orthorhombic Rb2Cu4Se3 in Fmmm, orthorhombic by r²SCAN+rVV10 => volume 27.4 Å³ per atom
cubic CoRh2Zn in Fm-3m, cubic by r²SCAN => volume 13.2 Å³ per atom
La3TlAs in Cmcm by r²SCAN => volume 34.4 Å³ per atom
rhombohedral AlP3O9 in R32, rhombohedral by r²SCAN => volume 15.5 Å³ per atom; vs observed: AlP3O9 (P21/c): volume = 13.98 Å³/atom (296 K, diffraction)
hexagonal Fe5Si3 in P6_3/mcm, hexagonal by r²SCAN => volume 11.4 Å³ per atom; vs observed: volume = 11.58 Å³/atom (diffraction)
orthorhombic Cs3Co2(ClO4)Cl6 in Cmm2, orthorhombic by r²SCAN+U+rVV10 => volume 24.6 Å³ per atom
hexagonal CaLaNi8C2 in P6/mmm, hexagonal by r²SCAN => volume 12.3 Å³ per atom
hexagonal LiBaAs in P-6m2, hexagonal by HSEsol => volume 26.2 Å³ per atom
tetragonal KNaMn2As2 in P4/nmm, tetragonal by r²SCAN => volume 22.7 Å³ per atom
monoclinic MnSiO3 in P2_1/c, monoclinic by r²SCAN+U+rVV10 => volume 11.3 Å³ per atom; vs observed: volume = 11.39 Å³/atom (diffraction)
tetragonal K2BaI4 in I-42d, tetragonal by r²SCAN => volume 42.6 Å³ per atom
hexagonal K6HgS4 in P6_3mc, hexagonal by HSEsol => volume 29.4 Å³ per atom; vs observed: volume = 29.95 Å³/atom (diffraction)